Simulation summary

| Compound | Symmetry | Case | measured | Method | Result |
|---|---|---|---|---|---|
| ZrGeTe | P4/nmm | - | density 7.66 g/cm³ (tetragonal, X-ray density) | r²SCAN+rVV10 | D_calc 7.13 g cm⁻³; energy above the lowest-energy combination of other phases -57 meV per atom; cohesive energy (E_coh) 5.08 eV per atom; DOS at E_F 0.14 per eV per atom |
| TbCuTe2 | P3m1 | temperature: 300 | - | r²SCAN | lattice thermal conductivity along the most conductive direction at 300 K (BTE, r2SCAN) 3.71 W/(m K); average lattice thermal conductivity κ_L at 300 K without isotope scattering (Boltzmann transport equation, r2SCAN) 3.43 W/(m K); four-phonon scattering rate of heat-carrying phonons normalized to their total rate at 300 K (Boltzmann equation, r2SCAN functional) 10 %; MFP below which phonons contribute 50% of κ_lat at 300 K (r²SCAN, BTE) 59.9 nm |
| BiFeO3 | R3c | - | ordered moment 3.9 μB (for Fe, give or take 0.2, including the spin that spreads onto neighbouring oxygen, at 5 K, by inelastic neutron scattering, on a single crystal); BiFeO3 (R3c): saturation magnetisation 0.0146 T (nanostructure, 300 K, weak ferromagnetism, nanocrystalline film, from hysteresis loop) | LDA | maximum local moment m_max 3.18 μ_B; magnetic polarization J 0.00 T |
| K₃SrNiGe | P4/nmm | - | - | r²SCAN | D_calc 2.00 g cm⁻³; energy above the lowest-energy combination of other phases 54 meV per atom; cohesive energy (E_coh) 2.37 eV per atom; DOS at E_F 0.65 per eV per atom |
| KB₂F₇ | C2 | - | - | r²SCAN+rVV10 | volume 15.8 Å^3/atom |
| ThPaAl₄ | F-43m | - | - | r²SCAN | volume 20.5 Å^3/atom |
| Li₂TiP₂ | I-42d | - | - | r²SCAN+rVV10 | formation enthalpy -0.72 eV per atom |
| LiCrS2 | I41/amd | - | - | r²SCAN+rVV10 | largest principal effective mass of holes 6.87 m_0; vertical energy spacing from the valence band edge to the next band below 0.11 eV; minimum energy separation to the next conduction band for states near the CBM 0.03 eV; minimum energy spacing between the highest and second-highest valence bands near the band edge 0.00 eV |
| Li₂Hg₃PbBi₄ | P4/mmm | wavelength: 633, thickness: 10 | - | PBEsol, for the best-conducting or the mean polarisation | ħω_p of the lowest plasmon (most conductive polarisation or polarisation average) 4.97 eV |
| SrCuSbF | P4/nmm | - | - | r²SCAN+rVV10 | magnetic moment per atom 0.00 μB/atom |
| TiTc₃ | Fm-3m | - | - | linear response in PBEsol | λ 1.00 |
| Na₂BeTiO₄ | I-4 | - | - | r²SCAN, static, by perturbation theory | powder average of the second-order non-linear coefficient d at zero frequency 3.65 pm/V; largest static nonlinear optical coefficient d for parallel polarisations 4.99 pm/V |
| Ga2TaN2 | P63/mmc | - | - | r²SCAN+rVV10 | formation enthalpy -0.50 eV per atom |
| BaSiN₂ | Cccm | - | - | r²SCAN | formation enthalpy -1.31 eV per atom |
| CaAl₂P₂ | R-3m | - | - | r²SCAN+rVV10 | effective mass of electrons 0.38 m_0 |
| KLaWH9 | P-6m2 | - | - | r²SCAN | calculated VBM–CBM gap 0.00 eV |
| LiPd4InSi | P4/mmm | - | - | GGA-PBEsol | resistivity ρ at 300 K 6.8 micro-ohm cm |
| SrGe₂O | R3m | - | - | r²SCAN | volume 21.3 Å^3/atom |
| KNaV2O6 | C2/c | - | volume 15.07 Å³/atom (296 K, diffraction) | r²SCAN | volume 14.8 Å^3/atom |
| Sc₂Mo₂C₃ | C2/m | - | - | r²SCAN, from the Fermi surface | direction-averaged plasma frequency 3.39 eV |
| zircon-type ScAsO₄ | - | - | - | r²SCAN+rVV10 | magnetic moment per atom 0.00 μB/atom |
| MgInCl₃ | Pnma | - | - | r²SCAN+rVV10 | D_calc 3.37 g cm⁻³; energy above the lowest-energy combination of other phases -2 meV per atom; cohesive energy (E_coh) 3.42 eV per atom |
| PbBi₂CdO₆ | R3 | - | - | vdW-DF3-opt2 | formation enthalpy -1.21 eV per atom |
| YBiNb₂O₈ | P2 | - | - | HSE06 | calculated minimum vertical gap between the valence and conduction bands 3.79 eV |